Computed values

According to HSE06+D3, CaO₄Br₂ (Ccce) has a volume of 16.4 Å³ per atom.
Experiment gives PtSn (P63/mmc) a volume of 19.78 Å³/atom (diffraction). At the DFT (LDA) level, NiAs-type PtSn (P6₃/mmc) shows a volume of 19.7 Å³ per atom.
At the DFT-PBEsol level, KTlSi (P6̄m2) shows a volume of 31.5 Å³ per atom.
According to DFT-r2SCAN, Ti₃InN (Pm3̄m) ((001) in-plane biaxial strain of +1%) has a volume of 14.6 Å³ per atom.
At the DFT-PBEsol level, Ag₃SiF₇ (Cm) ((100) in-plane biaxial strain of +4.5%) (remark: doubtful: a label or description may not fit the structure that was computed) shows a volume of 13.8 Å³ per atom.
At the BEEF-vdW level, HfScCu (P4/mmm) shows a volume of 19.2 Å³ per atom.
Experimentally, K2TiF6 (P-3m1) has a volume of 14.63 Å³/atom (diffraction). At the PET-MAD-S 1.6 (machine-learned potential) level, K₂TiF₆ (Fm3̄m) shows a volume of 15.4 Å³ per atom.
Experimentally, NbZn2 (P63/mmc) has a volume of 15.02 Å³/atom (diffraction). At the DFT-PBEsol level, NbZn₂ (P6/mmm) shows a volume of 15.0 Å³ per atom.
In experiments on VRu (Pm-3m), the volume is 13.50 Å³/atom (diffraction). According to DFT (LDA), VRu (P4/nmm) has a volume of 13.0 Å³ per atom.
According to HSEsol+SOC, ordered In₁.₅Al₀.₅NAs (C2) has a volume of 18.9 Å³ per atom.
At the SevenNet-l3i5 (machine-learned potential) level, Zn₆HfO₈ (Fm3̄m) shows a volume of 11.2 Å³ per atom.
At the DFT-r2SCAN level, Ca₂O₂Cl₃ (C2/m) (-1% uniaxial strain parallel to [100]) shows a volume of 21.6 Å³ per atom.
At the AM05 level, SrCuSi (P6̄m2) shows a volume of 22.1 Å³ per atom.
According to PET-MAD-S 1.6 (machine-learned potential), Al3PAs2 (Imm2) has a volume of 22.1 Å³ per atom.
At the DFT-HSE06 level, ordered Zr₀.₅Ti₀.₅NbSi (P4mm) shows a volume of 17.2 Å³ per atom.
As measured, unstrained WSe2 (P63/mmc) has a volume of 20.26 Å³/atom (diffraction). According to PET-OMAD-S+D3(BJ) (machine-learned potential), 2H-WSe2 (P63/mmc) (+1.5% uniaxial strain along [11-20]) has a volume of 19.0 Å³ per atom.
According to DFT-r2SCAN, ordered Ir₃Si₀.₅Ge₀.₅ (I4̄2m) (+1.5% uniaxial strain parallel to [001]) has a volume of 14.1 Å³ per atom.
At the SG4 level, Zr2Zn3Ga (Pmm2) shows a volume of 16.7 Å³ per atom.
At the PET-OMAD-S (machine-learned potential) level, Ti₆PtPd (Pm3̄) shows a volume of 15.5 Å³ per atom.
Experimentally, unstrained ScB2 (P6/mmm) has a volume of 10.08 Å³/atom (diffraction). According to TM, AlB2-type ScB₂ ((0001) in-plane biaxial strain of +0.8%) has a volume of 10.1 Å³ per atom.
At the DFT-PBEsol level, ordered CdSnS₀.₅Se₁.₅ (P3m1) shows a volume of 30.3 Å³ per atom.
According to DFT-PBEsol, ordered Hf₀.₅Ti₀.₅WSi₂ (Pm) has a volume of 14.9 Å³ per atom.
According to MACE-MPA-0 (machine-learned potential), Y3LuGa3B (Cm) has a volume of 22.0 Å³ per atom.
According to DFT (LDA), ordered In₀.₅Al₀.₂₅Ga₀.₂₅Se (P1) has a volume of 25.0 Å³ per atom.